Crystal	Space group	Case	Functional	Result	experiment
Ni2GaSnAl	P21/m	-	HSE06	computed E_gap 0.00 eV	-
Ga4SbAs3	Cm	-	B3LYP	computed E_gap 0.76 eV	GaAs0.75Sb0.25 (alloy, F-43m): band gap 1.08 eV (film, 300 K, photoemission)
Sn5Pb3Si2	Imm2	-	SCAN	atomic volume 33.4 Å^3/atom	-
GaAl5P5As	P3m1	-2.4% biaxial strain in the (0001) plane	r2SCAN	conduction-band effective mass 0.32 m₀	-
RuNiCu9Al	P3m1	-	MS0	density of states within about 0.4 eV of the Fermi energy 0.604 states/eV per atom	-
rutile-type ZrO2	P42/mnm	-	DD-r2SCANH	computed Eg^dir 5.882 eV	ZrO2 (monoclinic, P21/c): smallest direct gap 5.3 eV (electron energy loss spectroscopy)
TaMo15	Pm-3m	+1% biaxial strain in the (001) plane	HSE12	computed E_gap 0.00 eV	-
La3CdO	Pm-3m	on the lattice of La3ZnO	r2SCAN	average nearest-neighbor distance 2.716 Å; ⟨dNN⟩ (Cd site, 12-fold coordination) 3.547 Å	-
LiMnPO5	P-1	-	r2SCAN	largest local magnetic moment (spin contribution) 2.646 μ_B	-
AgInSnTe4	I-4	-	MACE-MPA-0 (machine-learned potential)	bulk modulus K 22 GPa	-
FeCoSi	P63/mmc	on the lattice of FeCoGa	PBEsol	magnetic moment per atom 0.81 μB/atom	-
MgZnS2	P-4m2	+1.5% biaxial strain in the (001) plane	LDA	atomic volume 20.3 Å^3/atom	-